SevenNet-0 (machine-learned potential) run on ZnAl2Se4 (space group Fd-3m) finished: volume = 22 Å³/atom; vs measured: ZnAl2Se4 (I-4): volume 23.58 Å³/atom (diffraction)
PBE+D3(BJ) run on SnBi₂S₆ (space group R3) finished: volume = 25 Å³/atom
PBE+D3 run on Ba₃CdF₈ (space group Pm3̄m) finished: volume = 18 Å³/atom
EAM (force field) run on Fe₂PtNi (space group Pmmm), ε_biax = +4.5% in the (010) plane finished: volume = 12 Å³/atom
PBE+U run on EuPdIn (space group Pnma) finished: volume = 25 Å³/atom; vs measured: volume 23.71 Å³/atom (diffraction)
MACE-MPA-0 (machine-learned potential) run on MoPt2-type VPt2 (space group Immm) finished: volume = 15 Å³/atom; vs measured: volume 14.39 Å³/atom (diffraction)
DFT-PBEsol run on Si₂CGe (space group P3m1), pressurized to 6 GPa finished: volume = 14 Å³/atom
EAM (force field) run on PtNiCu3 (space group R3m), +1% biaxial strain in the (0001) plane finished: volume = 12 Å³/atom
PET-MAD-S 1.6 (machine-learned potential) run on SrZnF₄ (space group P4/mmm) finished: volume = 13 Å³/atom; vs measured: SrZnF4 (I41/a): volume 14.42 Å³/atom (diffraction)
PET-MAD-S 1.6 (machine-learned potential) run on Ag₃In₃Bi₂ (space group Pm), pressurized to 1.5 GPa (remark: doubtful: it relaxed to a cell whose proportions differ from the given one's by over 8%) finished: volume = 24 Å³/atom
SevenNet-l3i5 (machine-learned potential) run on B2 AuCd (space group Pm-3m) finished: volume = 20 Å³/atom; vs measured: volume 18.30 Å³/atom (diffraction)
MACE-MPA-0 (machine-learned potential) run on beta-tin Si (space group I41/amd), +4.5% uniaxial strain along [110] finished: volume = 16 Å³/atom; vs measured: unstrained Si (Fd-3m): volume 20.02 Å³/atom (diffraction)